First-principles data

TiPdIn (P6₃/mmc); PBE; magnetic moment per atom: 0.0 Bohr magnetons per atom
NaBa₂TcO₆ (Fm-3m); GW (G0W0 from r²SCAN); computed bandgap energy: 2.7 eV
PaPtGe (P6₃mc); r2SCAN; largest atomic magnetic moment: 0.81 Bohr magnetons; magnetic polarization J: 0.00 T; Fermi-level spin polarization magnitude: 0.0 %; min(E_non-FM) − EFM: -8.6 meV per magnetic atom
Li₄SbS₂Br₃ (C2/m); r²SCAN+D4; computed bandgap energy: 2.1 eV
Li₂BaMnV₂O₈ (P-3); r²SCAN+U; computed minimum direct energy gap: 2.71 eV
Pb₆As₂S₉ (P-3); r2SCAN; E_f: -0.5 eV/atom
Li4NCl (R-3m); r²SCANh; computed bandgap energy: 2.9 eV
Y2Si2O7 (P21/c); r2SCAN; E_f: -3.5 eV/atom
Cs2LiYI6 (Fm-3m); r²SCAN+rVV10; magnetic moment per atom: 0.0 Bohr magnetons per atom
HfV2 (I41/amd); r2SCAN; average volume per atom: 17 Å^3/atom [experiment: HfV2 (Fd-3m): volume 16.54 Å³/atom (diffraction)]
Rb₂TiTeSe₂ (Cmcm); HSEsol; computed bandgap energy: 1.5 eV
Ba₉Hf₇O₂₁(OH)₄ (P1); HSE06; E_f: -3.1 eV/atom
Rb₃LiSn₄ (P2₁); HSE06; computed bandgap energy: 1.4 eV
Ag₂SiP₂ (I-42d); r2SCAN; D_calc: 5.53 g/cm^3; decomposition energy ΔEd (compound minus competing phases): -15 meV/atom; E_coh per atom: 3.55 eV/atom
MnNbI6 (P312); r²SCAN+U+rVV10; average volume per atom: 37 Å^3/atom
KBaNb₂Se₆ (Cm); r²SCAN+rVV10; average volume per atom: 27 Å^3/atom